DFT results

When Ti$_{2}$NBr (space group P$\bar{6}$m2, #187) (+2% biaxial strain in the (0001) plane, other dimensions held) is calculated with PBEsol (remark: without LO-TO splitting), the highest-frequency Γ mode without LO–TO splitting is 409 cm-1.

We ran PBE on wurtzite InN (space group P63mc) (-1% biaxial strain in the (10-10) plane) (remark: without LO-TO splitting) and found that its highest-frequency Γ mode without LO–TO splitting is 547 cm-1. As measured, InN (F-43m) has a highest zone-centre phonon of 457 cm⁻¹ (film, Raman scattering).

When L10 FeNi (space group P4/mmm, #123) (-1% uniaxial strain along [110]) is calculated with PET-OMat-S (machine-learned potential) (remark: without LO-TO splitting), the highest-frequency Γ mode without LO–TO splitting is 285 cm-1.

When ordered Ga$_{0.5}$Al$_{0.5}$Bi (space group P$\bar{4}$m2, #115) (+2% uniaxial strain along [001]) is calculated with PBE (remark: without LO-TO splitting), the highest-frequency Γ mode without LO–TO splitting is 264 cm-1.

We ran PBE+D3(BJ) on WSeTe (space group P6$_{3}$mc, #186) (+2% uniaxial strain along [11-20]) (remark: without LO-TO splitting) and found that its highest-frequency Γ mode without LO–TO splitting is 277 cm-1.

We ran revPBE+D3(BJ) on AgAlSSe (space group R3m) (remark: without LO-TO splitting) and found that its highest-frequency Γ mode without LO–TO splitting is 543 cm-1.

When MgHgZnTe$_{3}$ (space group P3m1, #156) (-3% biaxial strain in the (0001) plane) is calculated with PBE (remark: without LO-TO splitting), the highest-frequency Γ mode without LO–TO splitting is 265 cm-1.

When LiRhSc2 (space group Fm-3m) is calculated with PBEsol (remark: without LO-TO splitting), the highest-frequency Γ mode without LO–TO splitting is 400 cm-1.

When ordered Si$_{0.5}$Ge$_{0.5}$ (space group P3m1, #156) (at 1 GPa) is calculated with PBEsol (remark: without LO-TO splitting), the highest-frequency Γ mode without LO–TO splitting is 485 cm-1. Experiment gives Si0.5Ge0.5 (diamond-type random alloy, Fd-3m) a highest zone-centre phonon of 490 cm⁻¹ (film, 300 K, Raman scattering).

When Sc$_{2}$GeSiO$_{7}$ (space group Cm, #8) is calculated with PBEsol (remark: without LO-TO splitting), the highest-frequency Γ mode without LO–TO splitting is 1068 cm-1.

When ordered Hg$_{0.5}$Zn$_{0.5}$Se$_{0.5}$Te$_{0.5}$ (space group Pmm2, #25) is calculated with PET-OMAD-S (machine-learned potential) (remark: without LO-TO splitting), the highest-frequency Γ mode without LO–TO splitting is 186 cm-1.

We ran PBE on Cd3Hg2S3Se2 (space group R3m) (-1.5% biaxial strain in the (0001) plane, other dimensions held) (remark: without LO-TO splitting) and found that its highest-frequency Γ mode without LO–TO splitting is 278 cm-1.

We ran PBE on GaAlAsSb (space group R3m) (-2% biaxial strain in the (0001) plane) (remark: without LO-TO splitting) and found that its highest-frequency Γ mode without LO–TO splitting is 345 cm-1.

When Pt4GeSi (space group P-6) is calculated with MACE-MPA-0 (machine-learned potential) (remark: without LO-TO splitting), the highest-frequency Γ mode without LO–TO splitting is 334 cm-1.

When alpha-CsCl (space group Pm-3m) (+1.5% biaxial strain in the (111) plane) is calculated with PBE (remark: without LO-TO splitting), the highest-frequency Γ mode without LO–TO splitting is 82 cm-1. As measured, CsCl (Pm-3m) has a highest zone-centre phonon of 101 cm⁻¹ (film, far-infrared transmission).

When zinc-blende CdS (space group F$\bar{4}$3m, #216) is calculated with PBE (remark: without LO-TO splitting), the highest-frequency Γ mode without LO–TO splitting is 218 cm-1. In experiments on CdS (F-43m), the highest zone-centre phonon is 246 cm⁻¹ (film, 4.1 nm, 100 K, in situ resonant Raman).

When Cd2Mn2O7 (space group Fd-3m) is calculated with MACE-MPA-0 (machine-learned potential) (remark: without LO-TO splitting), the highest-frequency Γ mode without LO–TO splitting is 567 cm-1.

We ran SevenNet-l3i5 (machine-learned potential) on Na2TaSbO6 (space group R-3) (remark: without LO-TO splitting) and found that its highest-frequency Γ mode without LO–TO splitting is 864 cm-1.

When HfSn$_{3}$O$_{8}$ (space group C2/m, #12) is calculated with SevenNet-l3i5 (machine-learned potential) (remark: without LO-TO splitting), the highest-frequency Γ mode without LO–TO splitting is 735 cm-1.

We ran PBEsol on InSe (space group I4/mcm, #140) (remark: without LO-TO splitting) and found that its highest-frequency Γ mode without LO–TO splitting is 229 cm-1. In the lab, InSe (gamma (layered), R3m) shows a highest zone-centre phonon of 227 cm⁻¹ (Raman).

We ran PBE on WHfCAl (space group R3m, #160) (on the lattice of WTiCAl) (remark: without LO-TO splitting) and found that its highest-frequency Γ mode without LO–TO splitting is 722 cm-1.

We ran PET-OMat-S (machine-learned potential) on CrMnO$_{4}$ (space group Cmmm, #65) (remark: without LO-TO splitting) and found that its highest-frequency Γ mode without LO–TO splitting is 672 cm-1.

When ordered AlSe$_{0.5}$S$_{0.5}$ (space group P$\bar{6}$m2, #187) is calculated with PBE+D3(BJ) (remark: without LO-TO splitting), the highest-frequency Γ mode without LO–TO splitting is 484 cm-1.

We ran PBE on BiSeCl (space group Pnma, #62) (at 4.5 GPa) (remark: without LO-TO splitting) and found that its highest-frequency Γ mode without LO–TO splitting is 218 cm-1.

We ran MACE-MPA-0 (machine-learned potential) on In2GaP3 (space group I-4m2) (remark: without LO-TO splitting) and found that its highest-frequency Γ mode without LO–TO splitting is 341 cm-1.

When MgZnO2 (space group Pmn21) (-3% uniaxial strain along [010], other dimensions held) is calculated with PBE (remark: without LO-TO splitting), the highest-frequency Γ mode without LO–TO splitting is 553 cm-1.

When tetragonal ZrO$_{2}$ (+3.6% biaxial strain in the (001) plane, other dimensions held) is calculated with PBEsol (remark: without LO-TO splitting), the highest-frequency Γ mode without LO–TO splitting is 602 cm-1. Experimentally, unstrained ZrO2 (tetragonal, P42/nmc) has a highest zone-centre phonon of 648 cm⁻¹ (powder, Raman spectroscopy).

We ran PET-OMat-S (machine-learned potential) on ordered PbS$_{0.4}$Se$_{0.4}$Te$_{0.2}$ (space group R$\bar{3}$m, #166) (remark: without LO-TO splitting) and found that its highest-frequency Γ mode without LO–TO splitting is 211 cm-1.

We ran PBE on NaMgAs (space group P4/nmm, #129) (+1.5% uniaxial strain along [001]) (remark: without LO-TO splitting) and found that its highest-frequency Γ mode without LO–TO splitting is 303 cm-1.

When YScAl$_{2}$N$_{4}$ (space group P2/m, #10) is calculated with LDA (remark: without LO-TO splitting), the highest-frequency Γ mode without LO–TO splitting is 692 cm-1.

We ran CHGNet 0.3.0 (machine-learned potential) on ZrN (space group P6$_{3}$/mmc, #194) (remark: without LO-TO splitting) and found that its highest-frequency Γ mode without LO–TO splitting is 486 cm-1.

We ran GFN1-xTB (tight binding) on In2PAs (space group P-4m2) (at 2 GPa) (remark: without LO-TO splitting) and found that its highest-frequency Γ mode without LO–TO splitting is 345 cm-1.